{"formula": "V3O5F", "sg": "Pc", "xc": "PBE+U", "magnetization M [Bohr magnetons per atom]": 0.44}
{"formula": "monoclinic bismuth iron oxide Bi2Fe4O9", "sg": "P21/c", "xc": "PBE+U", "magnetization M [Bohr magnetons per atom]": 0.00}
{"formula": "FeBr2", "sg": "P42/mnm", "xc": "r²SCAN", "remark": "not the ground state", "magnetization M [Bohr magnetons per atom]": 1.33, "expt.": "FeBr2 (P-3m1): saturation moment per atom 1.416 μB (in a saturating field, 4.2 K, magnetization above the metamagnetic transition at 3.15 T)"}
{"formula": "CoIn2MnO6", "sg": "P21/c", "xc": "r²SCAN", "magnetization M [Bohr magnetons per atom]": 0.60}
{"formula": "orthorhombic potassium cobalt oxide KCoO2", "sg": "Cmme", "case": "(110)-plane biaxial strain: +1%", "xc": "GGA-PBEsol", "magnetization M [Bohr magnetons per atom]": 0.00}
{"formula": "monoclinic tantalum manganese germanide TaMnGe4", "sg": "C2/m", "xc": "GGA-PBE", "magnetization M [Bohr magnetons per atom]": 0.19}
{"formula": "orthorhombic lithium cobalt nickel oxide Li2CoNiO4", "sg": "Imma", "xc": "r²SCAN", "magnetization M [Bohr magnetons per atom]": 0.12}
{"formula": "orthorhombic iron palladium boride FePd3B2", "sg": "Fmm2", "xc": "GGA-PBE", "remark": "not the ground state", "magnetization M [Bohr magnetons per atom]": 0.43}
{"formula": "orthorhombic tantalum titanium oxide TaTiO4", "sg": "Cmmm", "xc": "HSE", "magnetization M [Bohr magnetons per atom]": 0.17}
{"formula": "rhombohedral manganese nickel telluride MnNiTe2", "sg": "R3m", "xc": "rev-vdW-DF2", "magnetization M [Bohr magnetons per atom]": 0.84}
{"formula": "corundum vanadium sesquioxide", "case": "biaxially strained by -3% in the (10-10) plane, cell otherwise fixed", "xc": "r²SCAN", "remark": "doubtful: the cells may be in different spin or electronic states, so their differences needn't come from the stated change", "magnetization M [Bohr magnetons per atom]": 0.46}
{"formula": "huntite-type LaFe3B4O12", "case": "(0001)-plane biaxial strain: +1.5%", "xc": "HSE", "remark": "not the ground state", "magnetization M [Bohr magnetons per atom]": 0.75}